Simulation summary

At the AM05 level, BaLaI5 (space group C2/c) shows a mean atomic volume of 39.7 Å3/atom.
At the DFT (r2SCAN) level, Mg2ZnP2 (space group P3m1, trigonal) shows a mean atomic volume of 18.2 Å3/atom.
At the r2SCAN+D3(BJ) level, Sr2ZnO3 (space group Immm) shows a mean atomic volume of 14.4 Å3/atom.
According to MACE-MPA-0 (machine-learned potential), CuHg2AlS4 (space group I-42m, tetragonal) has a mean atomic volume of 22.8 Å3/atom.
At the hybrid DFT (HSE06) level, CuHg2AlTe4 (space group Cm) shows a mean atomic volume of 31.4 Å3/atom.
At the rVV10 level, Zr3Se3S2Te (space group P1, triclinic) shows a mean atomic volume of 26.4 Å3/atom.
At the DFT-PBEsol level, CaAl2Te4 (space group P4/nbm, tetragonal) ((001) in-plane biaxial strain of -0.5%) shows a mean atomic volume of 30.0 Å3/atom.
At the spline MEAM (force field) level, A15 W ((001) in-plane biaxial strain of -1.5%) shows a mean atomic volume of 15.6 Å3/atom. In experiments on unstrained W (Pm-3n), the volume is 16.42 Å³/atom (diffraction).
According to vdW-DF3-opt1, ordered Cs1.5Rb0.5Te (space group P-4m2, tetragonal) ((001) in-plane biaxial strain of +1.5%) has a mean atomic volume of 55.4 Å3/atom.
At the DFT (r2SCAN) level, AgZnIn (space group F-43m, cubic) shows a mean atomic volume of 21.0 Å3/atom.
At the WC level, AgCl (space group P63mc) shows a mean atomic volume of 25.6 Å3/atom. Measurements on AgCl (Fm-3m) find a volume of 21.33 Å³/atom (diffraction).
At the DFT (LDA) level, BaSrPb (space group F-43m) shows a mean atomic volume of 43.9 Å3/atom.